crystal	space group	case	theory	remark	result	observed
ordered Cd$_{0.5}$Hg$_{0.5}$BeS$_{2}$	P3m1	-	r2SCAN	-	incompressibility 70 GPa	-
B2 ruthenium monoaluminide	-	at 5 GPa	LDA	-	atomic volume 12.6 A^3/atom	RuAl (Pm-3m) at ambient pressure: volume 13.39 Å³/atom (diffraction)
LiCa$_{3}$MgB$_{3}$N$_{6}$	R$\bar{3}$m	(0001) in-plane biaxial strain of +3.6%	r2SCAN	-	ε(0) 23.9	-
AlInGa2O6	P-3m1	+1.5% biaxial strain in the (10-10) plane	PBEsol	doubtful	hole effective mass m$_{h}$* harmonically averaged over directions 1.481 m0	-
trigonal tellurium	P3$_{1}$21	under uniaxial strain of -0.75% in the [11$\bar{2}$0] direction	PBEsol	-	atomic volume 31.9 A^3/atom	unstrained Te (P3121): volume 33.99 Å³/atom (diffraction)
silicon dioxide	P6$_{2}$22	under uniaxial strain of +1.5% in the [1$\bar{1}$00] direction	GLLB-SC	doubtful	hole effective mass m$_{h}$* harmonically averaged over directions 3.036 m0	-
ZnSiN2	P3m1	-	vdW-DF-cx	-	incompressibility 175 GPa	-
ordered Hf$_{0.5}$Zr$_{0.5}$Se$_{2}$	P$\bar{4}$m2	-	PBE	without LO-TO splitting	highest phonon wavenumber at q = 0 (without LO–TO splitting) 226 cm⁻¹	-
ordered Cd$_{0.2}$Mg$_{0.8}$S	R3m	-	PBEsol	-	lowest ω$_{opt}$(Γ) (< 0 if imaginary) 38.38 cm⁻¹	-
HfZr2TiSi4	Pmm2	-	WC	doubtful: it includes the strain energy of another functional's geometry	heat of formation -0.58 eV per atom	-
PbGe	I-4m2	-	PW91	-	heat of formation 0.28 eV per atom	-
ordered Ge$_{1.5}$Si$_{1.5}$N$_{4}$	P$\bar{6}$	-	PBE	-	electron band mass 0.37 m0	-
Sc2AlN3	C2/c	-	PET-OMat-S (machine-learned potential)	-	polycrystalline shear modulus in the Voigt-Reuss-Hill approximation 149.1 GPa; E$_{Hill}$ 361.4 GPa; highest Gamma-point phonon wavenumber of the calculated cell 677.3 cm⁻¹; relative energy E$_{rel}$ (reference: Immm ordering) 3.517 meV/atom	-
VPd2Te4Se2	P3m1	-	MACE-MPA-0 (machine-learned potential)	doubtful: it includes the strain energy of another functional's geometry	heat of formation -0.29 eV per atom	-
marcasite-type ruthenium diantimonide	Pnnm	(001) in-plane biaxial strain of +2%, no out-of-plane cell relaxation	r2SCAN	without LO-TO splitting	highest phonon wavenumber at q = 0 (without LO–TO splitting) 221 cm⁻¹	-
CaMnFeP2	I-4m2	-	AM05	doubtful: it includes the strain energy of another functional's geometry	heat of formation -0.89 eV per atom	-
Pd$_{6}$Ge$_{2}$Si	P$\bar{6}$	(0001) in-plane biaxial strain of +1%	PBEsol	-	density of states N(E) averaged over approximately E$_{F}$ ± 0.2 eV 0.210 states/eV per atom	-
InGe$_{2}$GaSe$_{5}$	P3m1	-	rVV10	-	atomic volume 24.3 A^3/atom	-
BiInS3	R3c	-	PBEsol	-	Debye temperature Θ$_{D}$ from the average sound velocity 193.1 K	-
Cd$_{6}$S$_{3}$Se$_{2}$Te	P31m	under uniaxial strain of +3% in the [1$\bar{1}$00] direction, other dimensions fixed	LDA	-	calculated band gap 0.30 eV	-
rhombohedral barium titanium oxide	R3m	under uniaxial strain of -1.5% in the [0001] direction	PET-MAD-S 1.6 (machine-learned potential)	-	energy relative to the unstrained structure 2.142 meV/atom; stress along the uniaxial loading direction (positive for tension) -3.599 GPa	-
Zr$_{2}$MoRu$_{3}$Si$_{3}$ (zirconium molybdenum ruthenium silicide)	Amm2	under uniaxial strain of +2% in the [100] direction, other dimensions fixed	PBEsol	-	density of states N(E) averaged over approximately E$_{F}$ ± 0.2 eV 0.590 states/eV per atom; energy relative to the unstrained structure 4.936 meV/atom; stress along the uniaxial loading direction (positive for tension) 5.290 GPa	-
ordered Ge$_{0.5}$Si$_{0.5}$O$_{2}$	Cmmm	under uniaxial strain of +2% in the [010] direction	GW (G0W0@LDA)	-	calculated E$_{g}$ (direct) 5.267 eV	-
Pb$_{3}$Ti$_{2}$SiO$_{9}$	P4/mmm	at 10 GPa	PBEsol	-	hole effective mass m$_{h}$* harmonically averaged over directions 0.379 m0	-